SnPt6Co (P4/mmm), -1% isotropic strain within the (001) plane
functional: DFT-r2SCAN
volume: 15.4 Å³ per atom

SnZnCl6 (R-3), +3% isotropic strain within the (0001) plane
functional: DFT-r2SCAN
volume: 24.0 Å³ per atom

PbSiGe2 (Amm2), ε_[100] = -0.8%, uniaxial
functional: DFT-r2SCAN
volume: 26.0 Å³ per atom

Bi2SO5 (P1)
functional: DFT-HSE06
volume: 14.7 Å³ per atom

WV3Ta2 (R-3m), +2% isotropic strain within the (11-20) plane
functional: DFT-r2SCAN
volume: 15.8 Å³ per atom

LuKTe2 (R-3m)
functional: DFT-PBEsol
volume: 33.2 Å³ per atom

AgLaSrS2Se (Cmcm)
functional: DFT-r2SCAN
volume: 26.4 Å³ per atom

In5BAs6 (Pm)
functional: DFT-PBEsol
volume: 25.3 Å³ per atom

ordered BaMg0.75Zn0.25 (P4/mmm), +1.2% isotropic strain within the (001) plane
functional: PET-MAD-S 1.6 (machine-learned potential)
volume: 40.1 Å³ per atom

W2RuAl3 (R-3m)
functional: DFT-r2SCAN
volume: 14.4 Å³ per atom

Ti6Sc2N (P-3m1)
functional: DFT-r2SCAN
volume: 17.2 Å³ per atom

C2I4O2Pt2 (C2/c)
functional: HSE06+D3(BJ)
volume: 27.8 Å³ per atom

Sc8AsPS4 (Amm2)
functional: DFT-PBEsol
volume: 18.4 Å³ per atom

Zn4CdMg2O7 (R3m)
functional: MACE-MPA-0 (machine-learned potential)
volume: 12.9 Å³ per atom

C12H8N2S4 (P-1)
functional: r2SCAN+D3(BJ)
volume: 11.6 Å³ per atom

Pd5Sn (Pmmn)
functional: DFT-r2SCAN
volume: 15.6 Å³ per atom

GaAg (Pm-3m)
functional: rev-vdW-DF2
volume: 17.6 Å³ per atom
observed: volume 15.94 Å³/atom (diffraction)

AlW6Nb (P4/mmm), +0.8% isotropic strain within the (001) plane
functional: DFT-r2SCAN
volume: 16.2 Å³ per atom

TaVSiC3 (P3m1), ε_[1-100] = +0.5%, uniaxial
functional: CHGNet 0.3.0 (machine-learned potential)
volume: 12.0 Å³ per atom

La2Ni3 (Cmce), +2% uniaxial strain along [001]
functional: DFT-r2SCAN
volume: 19.0 Å³ per atom
observed: unstrained La2Ni3 (Cmce): volume 19.68 Å³/atom (diffraction)

Au2PtLa (C2/c), under 1.5 GPa pressure
functional: DFT-r2SCAN
volume: 21.4 Å³ per atom

CdTi4C2As (P-6m2)
functional: SevenNet-0 (machine-learned potential)
volume: 14.5 Å³ per atom

C4H4As8 (P21/c), under 12 GPa pressure
functional: DFT-r2SCAN
volume: 13.4 Å³ per atom

Pd6AuCr (P4/mmm)
functional: DFT-PBEsol
remark: not the ground state
volume: 14.6 Å³ per atom